Computed values

compound, space group, system, method, remark, electron affinity [eV], measured
ε-indium monoselenide, "P6̄m2, no. 187", "two-dimensional crystal, 3 ML", PBE+D3(BJ), -, 4.71, "InSe (layered, R3m): electron affinity 4.45 eV (few layers)"
1T-SnSSe, -, "two-dimensional crystal, 1-layer", PBE+D3, doubtful, 5.40, -
(110) antifluorite sodium selenide surface, -, 14.5 Å thick, PBE, -, 2.67, -
Sc4AlInN6, Cmmm, "(010) surface, 20.2 Å film", PBEsol, -, 3.52, -
1T-tin diselenide, -, "two-dimensional crystal, 3 ML", PBE+D3(BJ), -, 5.24, SnSe2 (P-3m1): electron affinity 5.18 eV (n-type)
SnGeSTe, R3m, "(11-20) surface, 4.1 Å film", PBE, -, 3.75, -
indium scandium oxide (InScO₃), "R3c, no. 161", "(112̄0) surface, 10.9 Å thick", PBE, -, 4.55, -
CaC2-I, I4/mmm, "(110) surface, 8.1 Å film", LAK, -, 3.13, -